Computed values

DFT-r2SCAN predicts that barium sulfide (space group #194) has a net spin moment of 0.00 μ_B/atom. DFT-r2SCAN predicts that CaSF (space group #64) has a density ρ of 2.94 g/cc, an energy above the convex hull of competing phases of 52 meV per atom and an E_coh of 4.85 eV/atom. DFT-r2SCAN gives TiZnGa14As16 (space group #160) a shear elastic modulus of 41 GPa and a Young modulus of 104 GPa. DFT-r2SCAN gives Ca2ZnN2 (001) (space group #139) (remark: on (001), N next to Ca, H to Ca and N) a dissociation barrier of adsorbed NH3 (r2SCAN) of 0.17 eV and an ETS(NH3 dissociation, r²SCAN) of -0.4 eV. DFT-r2SCAN predicts that PdBi2 (space group #58) has a V/N of 26.7 A^3/atom. As measured, PdBi2 (I4/mmm) has a volume of 24.46 Å³/atom (diffraction). DFT-HSE06 predicts that TlScO3 (space group #148) has a V/N of 12.8 A^3/atom. an optimally tuned hybrid (PBE-based, with a spin-orbit correction) gives CsAlO(TeO3) (space group #36) a min. direct gap minus Eg (optimally tuned hybrid DFT) of 0.00 eV. r2SCAN+rVV10 gives CsAuTeS2 (space group #12) a shear elastic modulus of 7 GPa and a Young modulus of 18 GPa. a learned potential, on a structure that the potential relaxed and DFT didn't gives Zr5Mo3C8 (space group #194) a volume of the MLFF-optimized structure without DFT optimization of 11.61 A^3/atom, a MLIP formation energy (MLIP-relaxed structure, no DFT relaxation) of -0.663 eV/atom and a MLIP energy above competing phases (MLIP-relaxed structure, no DFT relaxation) of 50 meV per atom. DFT-r2SCAN gives Ti2TaRe2Au2 (001) (space group #139) a workfunction of 4.94 eV. DFT-HSE06 predicts that Ca2AgGaTe4 (space group #11) has a computed VBM–CBM gap of 1.49 eV. DFT-HSE06 predicts that yttrium scandate (space group #73) has a heat of formation of -3.69 eV/atom. DFT-r2SCAN gives Hf5Ga2C3 (space group #166) a density ρ of 11.45 g/cc, an energy above the convex hull of competing phases of 9 meV per atom, an E_coh of 6.94 eV/atom and a total density of states (TDOS) at EF of 0.23 per eV per atom. DFT-r2SCAN predicts that the (201) surface of Pt14AlGe (space group P4/mmm) has an E_surf of 1.64 J/m². r2SCAN+U+rVV10 predicts that LiCrF6 (space group #2) has a V/N of 13.1 A^3/atom. DFT-r2SCAN predicts that ScPtAl (space group Pnma) has a V/N of 17.5 A^3/atom.